Task: estimate the PBE0@PBE result for alpha-PbF2 (Pnma).
Answer: computed bandgap 6.26 eV
In the lab, PbF2 (Fm-3m) shows a band gap of 5.84 eV (298 K, reflectance).